Simulation summary

ZnSb2O4 (P42/mbc)
functional: hybrid DFT (HSE06)
ΔEf: -1.35 eV atom⁻¹

orthorhombic Ca2RuO4 (dicalcium ruthenate) (Pbam, #55)
functional: DFT (r2SCAN)
largest local moment: 1.14 μB
saturation magnetic polarisation Js: 0.00 T
energy change from FM to the most stable non-FM ordering: -35.7 meV per magnetic atom
lab value: Ca2RuO4 (Pbca): ordered moment = 1.3 μB (for Ru, by neutron diffraction, on a powder)

cubic Nd2Ge2O7 (neodymium pyrogermanate) (Fd-3m, #227)
functional: DFT (r2SCAN)
mean atomic volume: 11.9 A^3/atom

triclinic Cs24Sn7Sb2Te23 (P1, #1)
functional: HSEsol
ΔEf: -0.94 eV atom⁻¹

hexagonal WS2 (tungsten disulfide) (P6_3/mmc, #194), (0001) facet
functional: r2SCAN+rVV10
specific surface energy: 0.19 J m⁻²

famatinite-type In0.25Ga0.75P (I-42m, #121)
functional: HSE06+D3
ΔEf: -0.44 eV atom⁻¹

monoclinic Cs2Bi6O3S6Cl2 (C2/m, #12)
functional: DFT (r2SCAN)
net spin moment: 0.00 Bohr magnetons per atom

orthorhombic Y10Pt5Bi (Aea2, #41), H_i center
functional: DFT (r2SCAN)
binding energy (BE) of one additional H atom: 0.82 eV
lattice volume expansion due to a single hydrogen interstitial: 1.8 Å³
change in total magnetic moment of the cell on adding one H atom: 0.13 μB

tetragonal LaIr2Si2 (I4/mmm, #139)
functional: DFT (r2SCAN)
mean atomic volume: 17.6 A^3/atom
lab value: volume = 17.18 Å³/atom (diffraction)

cubic PdAuBe2 (Fm-3m, #225)
functional: DFT (r2SCAN)
shear modulus μ: 55 GPa
Young modulus: 150 GPa

orthorhombic FeOF (iron oxyfluoride) (Pbam, #55)
functional: r2SCAN+U
ρ_calc: 4.60 g/cm^3
energy above the lowest-energy combination of other phases: 1 meV/atom
lab value: FeOF (rutile, P42/mnm): density = 4.53 g/cm³ (directly observed density)

K2Pb2O3 (I213)
functional: DFT (r2SCAN)
energy separation between the CBM and the opposite-spin conduction band edge: 0.00 eV
vertical energy gap from the conduction band edge to the next band up: 0.54 eV
minimum energy spacing between the highest and second-highest valence bands near the band edge: 1.44 eV
minimum eigenvalue of the hole effective-mass tensor: 0.34 m0
maximum eigenvalue of the hole effective-mass tensor: 0.34 m0
depth of the highest opposite-spin valence state below the valence band maximum: 0.00 eV

rhombohedral Tl2Mo3O12 (R-3, #148)
functional: r2SCAN+U
mean atomic volume: 19.8 A^3/atom

ilmenite sodium antimonate(0001) surface (R-3, #148)
functional: DFT (r2SCAN)
ionization energy: 5.63 eV

Y2TeSe (R-3m)
functional: r2SCAN+rVV10
γ (most stable face and termination): 0.65 J m⁻²

AlSiAs4Te3 (P-3)
functional: r2SCAN+rVV10
shear modulus μ: 12 GPa
Young modulus: 32 GPa